Crystal & Space group & Theory & Calculated minimum direct band gap [eV] & expt. \\
\hline
rhombohedral GeSe & R3m, No. 160 & rSCAN & 0.515 & GeSe (Pnma): smallest direct gap 1.15 eV (single crystal, room-temperature absorption) \\